compound; symmetry; system; lab value; method; remark; result
L12 TaAl₃; -; -; TaAl3 (I4/mmm): formation enthalpy = -95.3 kJ/mol (298 K, Knudsen effusion mass spectrometry); PBE; -; formation energy per atom -0.15 eV atom⁻¹
tungsten sulfide WS₂; P6₃/mmc, no. 194; +3% (0001) biaxial strain, out-of-plane dimension fixed; unstrained WS2 (2H, P63/mmc): band gap = 1.35 eV (single crystal, 300 K, indirect, optical absorption); GW (G0W0@PBE); -; calculated energy gap 1.15 eV
B3Ta3N8; Pm; -; -; PBE; doubtful; formation energy per atom -0.50 eV atom⁻¹
Cs₂Ga₂Br₃F₃; R3m, no. 160; -; -; WC; -; electron effective mass 0.58 m₀
Al₆NP₃Sb₂; P3m1, no. 156; -; -; PET-OMAD-S (machine-learned potential); -; wavenumber of the lowest-lying optical phonon at the Brillouin zone centre (negative if imaginary) 29.18 1/cm
AgInBi; Imm2; -2% uniaxial strain along [010]; -; r2SCAN+rVV10; -; calculated energy gap 0.00 eV
goethite (HFeO₂); -; (001) plane strained biaxially by +0.75%; unstrained HFeO2 (Pnma): volume = 8.55 Å³/atom (298 K, diffraction); PBE; not the ground state; mean atomic volume 8.8 A^3/atom
CoPdFe; P-3m1; -; -; MACE-MPA-0 (machine-learned potential); -; "elastic stiffness c44 58.12 GPa; Voigt-Reuss-Hill Poisson ratio ν_VRH 0.324; polycrystalline P-wave velocity 5.170 km/s; speed of sound (shear waves, polycrystal) 2.641 km/s; Debye temperature from elastic constants 374.3 K"
intermetallic TiWSn₄; Fdd2, no. 43; -; -; PBEsol; -; mean atomic volume 20.8 A^3/atom
RuWN2; P3m1; -; -; PBEsol; -; "density of electronic states g(E) within roughly 0.2 eV on either side of the Fermi level 0.602 states/eV per atom; Fermi velocity averaged over the Fermi surface 3.547 10⁵ m/s"
indium aluminum gallium oxide In₂AlGaO₆; R3̄, no. 148; at a pressure of 15 GPa; -; GLLB-SC; -; m_h* (harmonic average over directions) 1.745 m₀
chromium manganese oxide CrMnO₄; Cmmm, no. 65; -; CrMnO4 (Cmcm): volume = 12.84 Å³/atom (298 K, diffraction); PBE; -; mean atomic volume 9.5 A^3/atom
CaNbO₂S; P4/mmm, no. 123; -; -; PBE; without LO-TO splitting; ω_max(Γ) 523 1/cm
magnesium copper oxide MgCu₃O₄; P4̄3m, no. 215; at a pressure of 8 GPa; -; CHGNet 0.3.0 (machine-learned potential); -; mean atomic volume 11.2 A^3/atom
ZrSn₂S₃Se₃; -; ultrathin sheet, with the lattice vectors of TiSn₂S₃Se₃; -; LDA; doubtful; IP 6.25 eV
ordered AlSe₀.₅S₀.₅; -; ultrathin sheet, +2% in-plane biaxial strain; -; PBEsol; -; wavenumber of the lowest-lying optical phonon at the Brillouin zone centre (negative if imaginary) 70.71 1/cm